DFT results

When Zr3Si3N8 [R3] is calculated with HSE06@PBE, the computed Eg^dir is 3.859 eV. We ran GW (G₀W₀@LDA) on SnSiO4 [Cmmm] (+1% uniaxial strain along [100]) and found that its computed Eg^dir is 3.740 eV. When InNaS2 [R-3m, no. 166] (biaxially strained by +3% in the (0001) plane) is calculated with GW (G₀W₀@PBE), the computed Eg^dir is 2.901 eV. We ran HSE06@PBE on ordered Cs0.5Na0.5I [P-3m1, no. 164] and found that its computed Eg^dir is 4.426 eV. When GaScO3 [R32] is calculated with RPBE, the computed Eg^dir is 4.069 eV. We ran DFT (PBE) on silver sulphide [Cmcm, no. 63] (biaxially strained by -0.8% in the (001) plane) and found that its computed Eg^dir is 1.088 eV. When unstrained Ag2S (α, P21/c) is measured, the band gap is 0.9 eV (bulk, approximate value). When h-BN [P63/mmc] (+1.6% uniaxial strain along [1-100]) is calculated with HSE06@PBE, the computed Eg^dir is 4.745 eV. Measurements on BN (hexagonal layered, P63/mmc) find a smallest direct gap of 6.36 eV (film, 300 K, photocurrent excitation spectroscopy). When GaAlO3 [I4/mcm] is calculated with vdW-DF-cx, the computed Eg^dir is 0.418 eV. Experiment gives GaAlO3 (alloy, R-3c) a band gap of 6.45 eV (film, XPS energy-loss onset). When Cd2GeLi4O8Si [Pm, no. 6] is calculated with DFT (PBE), the computed Eg^dir is 2.972 eV. When hexagonal zinc selenide (+0.8% [0001] uniaxial strain) is calculated with DFT (PBEsol), the computed Eg^dir is 1.032 eV. In experiments on unstrained ZnSe (wurtzite, P63mc), the band gap is 2.8 eV (0 K, direct). When Pb5S4Se2Sn [P1, no. 1] (biaxially strained by +1% in the (001) plane) is calculated with DFT-LDA (remark: doubtful: the gap is so narrow that the bands may be crossed or inverted), the computed Eg^dir is 0.133 eV. When KAgH2O2 [Pm] is calculated with r2SCAN meta-GGA, the computed Eg^dir is 1.497 eV.